Computed values

ferroelectric LiTaO₃, -0.8% uniaxial strain along [0001] / r²SCAN+SOC / mean atomic volume: 10.5 Å3/atom; vs observed: unstrained LiTaO3 (R3c): volume = 10.57 Å³/atom (293 K, diffraction)
α-quartz SiO₂ (P3₁21), at 20 GPa / PET-MAD-S 1.6 (machine-learned potential) / mean atomic volume: 9.7 Å3/atom; vs observed: SiO2 (P3121) at ambient pressure: volume = 12.56 Å³/atom (diffraction)
tetragonal KCu₄Se₃ (P4/mmm), -1.2% uniaxial strain along [100] / MACE-MPA-0 (machine-learned potential) / mean atomic volume: 20.2 Å3/atom
TiAs (P63/mmc) / PBE / mean atomic volume: 17.5 Å3/atom
tetragonal ZrHfSe₄ (P4̄m2) / PBE / mean atomic volume: 24.1 Å3/atom
rhombohedral InP (R3̄m) / GFN1-xTB (tight binding) / mean atomic volume: 27.6 Å3/atom; vs observed: InP (F-43m): volume = 25.27 Å³/atom (diffraction)
B1 InN / TPSS / mean atomic volume: 12.9 Å3/atom; vs observed: InN (P63mc): volume = 15.39 Å³/atom (diffraction)
CaF2 (Fm-3m) / LDA / mean atomic volume: 12.5 Å3/atom; vs observed: volume = 13.58 Å³/atom (diffraction)
orthorhombic MnZnO₂ (Pmc2₁), -2% biaxial strain in the (001) plane / PBE / mean atomic volume: 12.8 Å3/atom
rhombohedral PtFe (R3̄m) / PET-OMat-S (machine-learned potential) / mean atomic volume: 14.1 Å3/atom; vs observed: PtFe (P4/mmm): volume = 13.80 Å³/atom (diffraction)
rhombohedral HfZr₂Nb₂N₅ (R3m) / r2SCAN / mean atomic volume: 11.4 Å3/atom
orthorhombic In₄N₃As (Amm2) / GFN1-xTB (tight binding) / mean atomic volume: 19.4 Å3/atom
trigonal Pb₂CrSe₂Te (P3m1) / PBEsol / mean atomic volume: 25.5 Å3/atom
InGaAl4P6 (C222), +0.75% uniaxial strain along [010] / PBEsol / mean atomic volume: 21.2 Å3/atom
zinc-blende BP, -1% uniaxial strain along [111] / PBEsol / mean atomic volume: 11.5 Å3/atom; vs observed: unstrained BP (F-43m): volume = 11.68 Å³/atom (diffraction)
monoclinic AgAlTe₂ (Pm) / PBEsol / mean atomic volume: 26.9 Å3/atom; vs observed: AgAlTe2 (I-42d): volume = 29.31 Å³/atom (diffraction)